First-principles data

At the DFT (PBE) level, tetragonal Al4 Au4 Ba1 Zr1 (P4mm) (2 GPa) shows an a-axis length of 4.376 Å, a unit-cell parameter c of 10.59 Å, a mass per unit volume of 9.210 g cm⁻³, a mean nearest-neighbour distance of 2.677 Å, a shortest Zr–neighbor distance in the first coordination shell of 3.284 Å and a longest Zr–X distance (X = first-shell neighbor) of 3.320 Å.

At the DFT (PBEsol) level, tetragonal Ag1 Bi1 O2 (P4mm) (4.5 GPa) shows an a-axis length of 4.017 Å, a mass per unit volume of 10.36 g cm⁻³, a mean nearest-neighbour distance of 2.272 Å, a shortest Ag–neighbor distance in the first coordination shell of 2.305 Å, a longest Ag–X distance (X = first-shell neighbor) of 2.305 Å and a change in cell volume of -6.303 %.

At the PET-OMAD-S (machine-learned potential) level, CdTe (cadmium telluride) (-0.75% (001) biaxial strain) shows a mean atomic volume of 34 A^3/atom. Measurements on unstrained CdTe (F-43m) find a volume of 34.01 Å³/atom (diffraction).

At the PET-OMat-S (machine-learned potential) level, A-type neodymium oxide (+1.5% (0001) biaxial strain) shows a mean atomic volume of 16 A^3/atom. In the lab, unstrained Nd2O3 (P321) shows a volume of 15.35 Å³/atom (diffraction).

At the DFT (PBE) level, orthorhombic V1 W1 (Cmmm) (+2% (001) biaxial strain) shows a mean atomic volume of 15 A^3/atom.

At the PET-OMat-S (machine-learned potential) level, ilmenite-type MnNiO3 (R-3) (+0.8% biaxial strain in the (0001) plane) shows a mean atomic volume of 10 A^3/atom.

According to PET-OMat-S+D3(BJ) (machine-learned potential), orthorhombic As1 In3 P2 (Imm2) has a mean atomic volume of 27 A^3/atom.

According to r2SCAN meta-GGA, orthorhombic Al1 Ca1 Li1 P2 (Pmmm) has a calculated Eg of 0.0 eV.

According to PET-OMAD-S (machine-learned potential), trigonal Ge3 Si1 Sn2 (P3m1) has a G_Hill of 29.77 GPa, a Young's modulus E in the Hill approximation of 75.74 GPa, an elastic constant C11 of 96.31 GPa, an elastic constant C12 of 39.57 GPa, an elastic constant C13 of 27.44 GPa and an elastic constant C33 of 117.2 GPa.

According to r2SCAN meta-GGA, rhombohedral Li2 Nb1 O6 Ta1 (R3) (+0.8% (0001) biaxial strain) has an a-axis length of 5.174 Å, a unit-cell parameter c of 13.78 Å, a mass per unit volume of 5.982 g cm⁻³, a mean nearest-neighbour distance of 1.933 Å, a shortest O–neighbor distance in the first coordination shell of 1.896 Å and a longest O–X distance (X = first-shell neighbor) of 2.293 Å.

At the SevenNet-l3i5 (machine-learned potential) level, Hf2Ta3WC6 (C2) (-2% uniaxial strain along [100]) shows a mean atomic volume of 11 A^3/atom.

According to DFT-LDA, cubic FePt (iron platinum) (Pm-3m) (remark: not the ground state) has a mean atomic volume of 13 A^3/atom. In the lab, FePt (P4/mmm) shows a volume of 13.80 Å³/atom (diffraction).

At the GW (G0W0 from PBE) level, KCl (potassium chloride) shows a calculated smallest valence-to-conduction band gap at the same k-point of 8.184 eV. In experiments on it, the band gap is 8.4 eV (direct).

At the DFT (PBE) level, tetragonal yttrium oxychloride (P4/nmm) (under +1.12% shear between [001] and [100]) shows a calculated Eg of 5.1 eV.

At the PBE+D3(BJ) level, tetragonal MnI2 (manganese(II) iodide) (P4/mmm) (remark: not the ground state) shows a ΔHf of -0.3 eV/atom. Experiment gives MnI2 (P-3m1) a formation enthalpy of -59.3 kcal/mol (298 K).

According to PBE+D3(BJ), orthorhombic ordered LaCl1.5I1.5 (Amm2) has a mean atomic volume of 31 A^3/atom.